{"compound": "Rb5Pd2Cl9", "space_group": "C2/m", "method": "r2SCAN+rVV10", "enthalpy of formation [eV atom⁻¹]": -1.72}
{"compound": "KMnH3", "space_group": "P6_3/mmc", "method": "r2SCAN+rVV10", "largest atomic magnetic moment [μ_B]": 3.59, "volume magnetization μ_0M [T]": 0.00, "ferromagnetic stabilization energy relative to the lowest competing magnetic order [meV per magnetic atom]": -134}
{"compound": "SrCaPb", "space_group": "Pnma", "observed": "volume = 35.84 Å³/atom (diffraction)", "method": "r²SCAN", "average volume per atom [Å³/atom]": 35.7}
{"compound": "BaMnSi2O6", "space_group": "C2/c", "method": "r2SCAN+U", "calculated bandgap energy [eV]": 3.91}
{"compound": "CuMn2F6", "space_group": "P2", "method": "r2SCAN+U", "calculated direct gap E_g^dir [eV]": 0.57}
{"compound": "BaMn2Ni2As3", "space_group": "P-4m2", "method": "r²SCAN", "enthalpy of formation [eV atom⁻¹]": -0.60}
{"compound": "Cs3Cr2Br3Cl6", "space_group": "R3m", "method": "PBE", "crystallographic density D_x [g/cm³]": 3.45, "signed distance to the hull of all other phases (positive above) [meV per atom]": 18, "cohesive energy E_c [eV atom⁻¹]": 3.14}
{"compound": "lithium metaborate dihydrate", "space_group": "I-4", "method": "G0W0@r2SCAN", "lowest direct E_g^QP (G0W0 from r2SCAN) [eV]": 9.35, "difference between the direct and fundamental band gaps (G0W0 from r2SCAN) [eV]": 0.15}
{"compound": "LaGeSb", "space_group": "Cmcm", "method": "r²SCAN", "net spin moment [Bohr magnetons per atom]": 0.00}
{"compound": "barium hexafluorosilicate", "space_group": "R-3m", "method": "HSE06", "calculated bandgap energy [eV]": 10.17}
{"compound": "RbCoO2", "space_group": "Cmce", "method": "r²SCAN", "enthalpy of formation [eV atom⁻¹]": -1.44}
{"compound": "SrBe3O4", "space_group": "P-62c", "system": "NM calculation", "observed": "SrBe3O4 (P-62c): volume = 10.21 Å³/atom (diffraction)", "method": "PBE", "average volume per atom [Å³/atom]": 10.4}
{"compound": "HfRhAu", "space_group": "P4/nmm", "method": "r²SCAN", "bulk modulus B_0 [GPa]": 176}
{"compound": "lanthanum oxyselenide", "space_group": "P-3m1", "method": "HSE06", "calculated direct gap E_g^dir [eV]": 3.62}
{"compound": "NaLa6FeI12", "space_group": "R-3", "method": "r2SCAN+rVV10", "net spin moment [Bohr magnetons per atom]": 0.00}
{"compound": "Te4O11F2", "space_group": "C2", "method": "r2SCAN, Reuss's bound at 300 K", "B_R (300 K, r2SCAN) [GPa]": 105.6}